First-principles data

crystal  space group  case  functional  remark  ω_max(Γ) [cm-1]  observed
Co2RuSi  Fm-3m  -  LDA  without LO-TO splitting  268  -
KLaBiTaO6  P4mm  -  MACE-MPA-0 (machine-learned potential)  without LO-TO splitting  735  -
barium hafnium sulfide  P63/mmc  -  GGA-PBE  without LO-TO splitting  362  -
ordered W0.5Mo0.5O3  P4cc  -0.5% biaxial strain in the (100) plane  r²SCAN  without LO-TO splitting  1056  -
InGa2AlSb4  Pm  -  GGA-PBEsol  without LO-TO splitting  308  -
ordered AlP0.5As0.5  R3m  -  PET-OMAD-S (machine-learned potential)  without LO-TO splitting  412  -
ordered Si0.5Ge0.5  P3m1  at 2 GPa  PET-MAD-S 1.6 (machine-learned potential)  without LO-TO splitting  498  Si0.5Ge0.5 (diamond-type random alloy, Fd-3m): highest zone-centre phonon 490 cm⁻¹ (film, 300 K, Raman scattering)
InScNP  P3m1  +0.75% biaxial strain in the (0001) plane  PET-OMAD-S (machine-learned potential)  without LO-TO splitting  468  -
RbPbBr3  Pm-3m  at 2 GPa  PET-OMat-S (machine-learned potential)  without LO-TO splitting  123  -
Ba2ZrPbO6  I4/m  -  MACE-MPA-0 (machine-learned potential)  without LO-TO splitting  690  -
Bi2Pd  I4/mmm  -  vdW-DF-C09  without LO-TO splitting  108  -
AuZr2  I4/mmm  -  LDA  without LO-TO splitting  215  -